Compound, Symmetry, System, Theory, Remark, Highest-frequency Γ mode without LO–TO splitting [cm^-1], measured
monoclinic C2GePb3, No. 4, -, PET-MAD-S 1.6 (machine-learned potential), without LO-TO splitting, 477, -
cubic H6PtRb2, No. 225, lattice parameters set to Cs2PtH6 values, GGA-PBEsol, without LO-TO splitting, 2086, -
trigonal Ge3Si3Sn2, No. 156, pressurized to 8 GPa, GFN1-xTB (tight binding), without LO-TO splitting, 513, -
tetragonal Ru2TaTi, No. 123, lattice parameters set to TiWRu2 values, GGA-PBE, without LO-TO splitting, 286, -
cubic TiZr, No. 221, -, EAM (force field), without LO-TO splitting, 228, -
AlBP2, R3m, -, MACE-MPA-0 (machine-learned potential), without LO-TO splitting, 509, -
orthorhombic niobium(V) oxide (Nb2O5), No. 59, [001] axis strained uniaxially by +2%, r2SCAN+rVV10, without LO-TO splitting, 982, "unstrained Nb2O5 (H, P2/m): highest zone-centre phonon = 995 cm⁻¹ (298 K)"
trigonal ClCu2I, No. 156, -, GGA-PBEsol, without LO-TO splitting, 239, -
BaSrZr2O6, Amm2, -, rigid-ion Morse (force field), doubtful; without LO-TO splitting, 871, -
osbornite (titanium mononitride), -, -, optB86b-vdW, without LO-TO splitting, 527, -
hexagonal lanthanum(III) bromide, -, -, GGA-PBE, without LO-TO splitting, 149, -
trigonal Al4AsSb3, No. 156, -, PET-MAD-S 1.6 (machine-learned potential), without LO-TO splitting, 352, -
rhombohedral SbSiSr, No. 146, -, PET-OMAD-S (machine-learned potential), without LO-TO splitting, 399, -
monoclinic InN6Sc5, No. 12, -, PET-MAD-S 1.6+D3(BJ) (machine-learned potential), without LO-TO splitting, 664, -
tetragonal Al4AsP2Sb, No. 111, [110] axis strained uniaxially by -3.6%, LDA, without LO-TO splitting, 417, -
tetragonal digallium pentatelluride (Ga2Te5), No. 87, -, GGA-PBEsol, without LO-TO splitting, 227, -
monoclinic AgIn2Ni, No. 10, -, MACE-MPA-0 (machine-learned potential), without LO-TO splitting, 198, -
rhombohedral Hg7S4Se3, No. 160, -, Stillinger-Weber (force field), without LO-TO splitting, 342, -
rhombohedral N2TiW, No. 166, lattice parameters set to TiNbN2 values, MACE-MPA-0 (machine-learned potential), without LO-TO splitting, 425, -
α-lithium nitride, -, "(0001) biaxial strain, ε = -1%", GGA-PBEsol, without LO-TO splitting, 677, -
EuTe, Fm-3m, -, MACE-MPA-0 (machine-learned potential), without LO-TO splitting, 108, "EuTe (Fm-3m): highest zone-centre phonon = 109.5 cm⁻¹ (film, 5 K, far-infrared transmission)"
tetragonal BaTiO3, P4mm, +2% uniaxial strain along [100], r²SCAN, without LO-TO splitting, 541, "unstrained BaTiO3 (P4mm): highest zone-centre phonon = 515 cm⁻¹ (single crystal, Raman)"
cubic potassium chloride (KCl), No. 225, lattice parameters set to RbCl values, GGA-PBE, without LO-TO splitting, 80, "unstrained KCl (NaCl structure, Fm-3m): zone-centre TO phonon = 143 cm⁻¹ (298 K, IR reflectivity analysis)"
orthorhombic O6Pb2ScTa, No. 38, -, GGA-PBEsol, without LO-TO splitting, 745, O6Pb2ScTa (Fm-3m): highest zone-centre phonon = 830 cm⁻¹ (Raman scattering)
Mo4SeTe7, P3m1, -, rVV10, without LO-TO splitting, 293, -
D019 YAl3, P63/mmc, -1.2% biaxial strain in the (0001) plane, GGA-PBEsol, without LO-TO splitting, 326, -
rhombohedral HgSeTeZn, No. 160, -, PET-MAD-S 1.6+D3(BJ) (machine-learned potential), without LO-TO splitting, 180, -
CuPt-ordered Ga2PAs, R3m, "+1.5% uniaxial strain along [11-20], other dimensions held", GFN1-xTB (tight binding), without LO-TO splitting, 299, -
tetragonal BiClF2La2, No. 99, -, GGA-PBE, without LO-TO splitting, 258, -
Ta3Mo2, Fmmm, -, EAM (force field), without LO-TO splitting, 248, -
tin monoselenide (SnSe), -, "atomically thin sheet, lattice parameters set to GeSe values", GGA-PBEsol, without LO-TO splitting, 190, -
SeTeW, -, atomically thin sheet, GGA-PBEsol, without LO-TO splitting, 283, -